Calculated properties

* RuB2 in Pmmn: DFT-r2SCAN λ 0.39, Σλ_ν/λ for the three lowest phonon branches (ν = 1–3) 48 %, superconducting critical temperature Tc 0.48 K, superconducting critical temperature Tc (anisotropic calculation) 1.3 K, Tc (McMillan) 0.57 K, Tc (Allen-Dynes) 0.58 K; vs measured: electron–phonon coupling constant = 0.37 (polycrystal, by McMillan's formula, McMillan formula), superconducting temperature = 1.5 K (by magnetic susceptibility, on a polycrystal)
* Zr5CSb3 in P63/mcm, hexagonal: PBEsol + spin-orbit coupling λ 0.60, Σλ_ν/λ for the three lowest phonon branches (ν = 1–3) 6 %, superconducting critical temperature Tc 3.1 K, superconducting critical temperature Tc (anisotropic calculation) 3.6 K, Tc (McMillan) 3.5 K, Tc (Allen-Dynes) 3.6 K
* Hf2Zn in I4/mmm, tetragonal: PBEsol + spin-orbit coupling λ 0.46, Σλ_ν/λ for the three lowest phonon branches (ν = 1–3) 51 %, superconducting critical temperature Tc 0.55 K, superconducting critical temperature Tc (anisotropic calculation) 0.57 K, Tc (McMillan) 0.64 K, Tc (Allen-Dynes) 0.65 K
* SrAg5 in P6/mmm, hexagonal: DFT-r2SCAN λ 0.29, Σλ_ν/λ for the three lowest phonon branches (ν = 1–3) 32 %, superconducting critical temperature Tc 0.00 K, superconducting critical temperature Tc (anisotropic calculation) 0.00 K, phonon-enhanced Sommerfeld coefficient 6.5 mJ/(K² mol of formula units), spin-summed density of states at the Fermi energy 0.36 per eV per atom